When c-BN (-3% biaxial strain in the (001) plane) is calculated with revTPSS, the cell volume per atom is 5.7 A^3/atom. In the lab, unstrained BN (F-43m) shows a volume of 5.91 Å³/atom (diffraction).